With r2SCAN+U, we obtain for Ca₄Mn₄ScO₁₁ (P1, No. 1) a maximum local moment m_max of 4.14 μ_B and a FM stabilisation energy against the most favourable competing order of -13 meV per magnetic atom.
Calculations on Mg₄Ni₂TiO₈ (I4/mmm, No. 139) with r2SCAN+U yield a maximum local moment m_max of 1.66 μ_B, a magnetic polarization J of 0.00 T and a FM stabilisation energy against the most favourable competing order of -118 meV per magnetic atom.
With r2SCAN, we obtain for Li₃CrN₂ (Ibam, No. 72) a maximum local moment m_max of 1.19 μ_B, a magnetic polarization J of 0.00 T, a Fermi-level spin polarization magnitude of 0.0 % and a FM stabilisation energy against the most favourable competing order of -104 meV per magnetic atom.
With r2SCAN+rVV10, we obtain for vanadium(IV) oxybromide (Imm2, No. 44) a maximum local moment m_max of 0.71 μ_B, a magnetic polarization J of 0.00 T and a FM stabilisation energy against the most favourable competing order of -4 meV per magnetic atom.
Calculations on Ba2Fe2O5 (P21/m) with r2SCAN+U yield a maximum local moment m_max of 3.65 μ_B, a magnetic polarization J of 0.00 T and a FM stabilisation energy against the most favourable competing order of -239 meV per magnetic atom. When BaFeO2.5 (monoclinic vacancy-ordered perovskite, P21/c) is measured, the ordered moment is 3.8 μB (for Fe, 300 K, neutron powder diffraction).
Calculations on NaFe₂TiO₆ (C2, No. 5) with r2SCAN (remark: the magnetic order is undecided) yield a maximum local moment m_max of 3.87 μ_B, a magnetic polarization J of 0.65 T and a FM stabilisation energy against the most favourable competing order of 0.0 meV per magnetic atom.
With r2SCAN+U, we obtain for Fe3V2O8 (P1) a maximum local moment m_max of 3.92 μ_B, a magnetic polarization J of 1.06 T and a FM stabilisation energy against the most favourable competing order of -32 meV per magnetic atom.
Calculations on SrFe₂S₄ (I422, No. 97) with r2SCAN yield a maximum local moment m_max of 3.30 μ_B and a magnetic polarization J of 0.00 T.